Computed values

Ag2ZrF6 in P42/mnm by HSE => electronic permittivity 2.31, refractive index 1.52, birefringence 0.024, reflectance below the gap 0.043, electronic polarisability 10.9 Å³ per formula unit
AuSiAs in C2, p-type carriers by HSE06 with spin–orbit coupling => Seebeck coefficient at 900 K (doping 1e+18 per cm³) 353 μV/K, Seebeck coefficient at 900 K (doping 1e+19 per cm³) 467 μV/K, Seebeck coefficient at 900 K (doping 1e+20 per cm³) 284 μV/K, Seebeck coefficient at 900 K (doping 1e+21 per cm³) 121 μV/K
KInTe2 in I4/mcm by HSE06 with spin–orbit coupling => undoped conductivity over relaxation time (900 K) 0.00045 ×10¹⁸ per Ω m s
Gd5Mo2O12 in P1 by r2SCAN+U => energy of formation -3.27 eV per atom
YbNiAl2 in Cmcm by r²SCAN => net moment 0.00 μB per atom
NiSb3 in Im-3 by r²SCAN => plasma energy 3.9 eV, root mean square Fermi speed 0.49 ×10⁶ m/s, states of both spins at Fermi level 0.59 per eV per atom, electron phonon coupling lambda 0.42, transport electron phonon coupling 0.42, phonon energy below which half of the transport coupling lies 13 meV
ε-indium monoselenide by r²SCAN => rms displacement along one axis (Se, 0 K) 4.6 pm, rms displacement along one axis (Se, 300 K) 12.1 pm, rms displacement along one axis (In, 0 K) 4.3 pm, rms displacement along one axis (In, 300 K) 12.7 pm
CuSn2As3 in Cc, p-type carriers by r2SCAN with spin–orbit coupling (remark: The undoped crystal's own electrons and holes change the coefficient by 10 μV/K or more up to 10¹⁹ per cm³ at 300 K, up to 10²⁰ at 600 K and up to 10²⁰ at 900 K, and the second set's often at heavier doping and lower temperature too. Those values, of which some even have their sign reversed, hang on the overlap, and on giving electrons and holes the same relaxation time. r2SCAN can close a real gap) => highest power factor over relaxation time (300 K) 7.7 ×10¹⁰ W/(m K² s), highest power factor over relaxation time (600 K) 26 ×10¹⁰ W/(m K² s), highest power factor over relaxation time (900 K) 44 ×10¹⁰ W/(m K² s)
Ti2InC MAX phase by HSE06 with spin–orbit coupling => undoped conductivity over relaxation time (a, 300 K) 450 ×10¹⁸ per Ω m s, undoped conductivity over relaxation time (a, 600 K) 450 ×10¹⁸ per Ω m s, undoped conductivity over relaxation time (a, 900 K) 450 ×10¹⁸ per Ω m s, undoped conductivity over relaxation time (c, 300 K) 70 ×10¹⁸ per Ω m s, undoped conductivity over relaxation time (c, 600 K) 71 ×10¹⁸ per Ω m s, undoped conductivity over relaxation time (c, 900 K) 73 ×10¹⁸ per Ω m s
GaAl2P3 in Cc, at 300 K by r²SCAN => lattice thermal conductivity 38 W/(m K), isotopically pure lattice thermal conductivity 39 W/(m K), lattice thermal conductivity in 100 nm grains 12 W/(m K), lattice thermal diffusivity 22 mm²/s, isochoric heat capacity 1.69 MJ/(m³ K), heat capacity weighted anharmonic linewidth percent of frequency 0.40
SrCo3(P2O7)2 in P2_1/c, at 600 K by r2SCAN+U => lattice thermal conductivity (a) 1.8 W/(m K), lattice thermal conductivity (b) 1.6 W/(m K), lattice thermal conductivity (c) 1.9 W/(m K)
ZrGe2 (zirconium digermanide) in Cmcm by r²SCAN => plasma energy 3.6 eV, root mean square Fermi speed 0.59 ×10⁶ m/s, coupling weighted logarithmic mean phonon energy 20 meV, coupling weighted root mean square phonon energy 22 meV, lambda times mean square phonon energy 140 meV², phonon energy below which half of lambda lies 22 meV
LiBaSb in P63/mmc by r2SCAN with spin–orbit coupling (remark: The undoped crystal's own electrons and holes change the coefficient by 10 μV/K or more up to 10¹⁸ per cm³ at 900 K, and the second set's often at heavier doping and lower temperature too. Those values hang on the gap, and on giving electrons and holes the same relaxation time. r2SCAN usually makes a gap too narrow. HSE06 gives these bands a gap of 1.04 eV) => undoped conductivity over relaxation time (a, 600 K) 0.0013 ×10¹⁸ per Ω m s, undoped conductivity over relaxation time (a, 900 K) 0.043 ×10¹⁸ per Ω m s, undoped conductivity over relaxation time (c, 600 K) 0.00099 ×10¹⁸ per Ω m s, undoped conductivity over relaxation time (c, 900 K) 0.032 ×10¹⁸ per Ω m s
Y3AgO6 in P-1, at 300 K by r²SCAN => lattice thermal conductivity (a) 9.9 W/(m K), lattice thermal conductivity (b) 11 W/(m K), lattice thermal conductivity (c) 8.4 W/(m K)
BiScIn2O6 in R3 by r²SCAN => vibrational free energy (50 K) 56 meV/atom, vibrational free energy (100 K) 54 meV/atom, vibrational free energy (200 K) 43 meV/atom, vibrational free energy (298 K) 24 meV/atom, vibrational free energy (600 K) -74 meV/atom, vibrational free energy (1000 K) -259 meV/atom
Lu4Zr3O12 in P1 by r²SCAN => largest Pockels coefficient 2.39 pm/V, largest n3r 21.9 pm/V, largest n3r over the permittivity along the field 0.96 pm/V
Al2Si4O10(O2) in P-1, at 300 K by r2SCAN+rVV10 => median speed (heat carriers along the best direction) 3.7 km/s, median lifetime (heat carriers along the best direction) 8.5 ps
SrHfTeO6 in P-31c by r²SCAN => rms displacement at 298 K (Sr, c) 0.078 Å, rms displacement at 298 K (Sr, perpendicular to c) 0.097 Å, rms displacement at 298 K (Hf, c) 0.101 Å, rms displacement at 298 K (Hf, perpendicular to c) 0.065 Å, rms displacement at 298 K (Te, c) 0.076 Å, rms displacement at 298 K (Te, perpendicular to c) 0.063 Å
In2TeS4 in I4/m, at 600 K by r2SCAN+rVV10 => frequency below which heat is carried in 100 nm grains (50%) 43 cm-1, frequency below which heat is carried in 100 nm grains (90%) 113 cm-1
ZnBeS2 in P-4m2 by r²SCAN => largest shear thickness coupling k2 0.0 %, largest clamped film e31f 0.03 C/m², largest harvesting figure 0.02 GPa
β-tungsten by r²SCAN => plasma energy 4.4 eV, root mean square Fermi speed 0.67 ×10⁶ m/s, coupling weighted logarithmic mean phonon energy 18 meV, coupling weighted root mean square phonon energy 20 meV, lambda times mean square phonon energy 87 meV², phonon energy below which half of lambda lies 18 meV [measured: W (Im-3m): plasma energy = 6.41 eV (Drude fit by eye to infrared optical constants)]
BaEu2ZnO5 in Pnma by r²SCAN => rms displacement at 298 K (Ba, a) 0.091 Å, rms displacement at 298 K (Ba, b) 0.089 Å, rms displacement at 298 K (Ba, c) 0.103 Å, rms displacement at 298 K (Eu, a) 0.064 Å, rms displacement at 298 K (Eu, b) 0.067 Å, rms displacement at 298 K (Eu, c) 0.066 Å
Pt2Ga2O7 in Fd-3m by r²SCAN (remark: has imaginary modes; without LO-TO splitting) => top optical phonon 809 cm⁻¹
BaMg2Sb2 in P-3m1, Sb 3d5/2 core level by HSE => binding energy from the valence band top 524.10 eV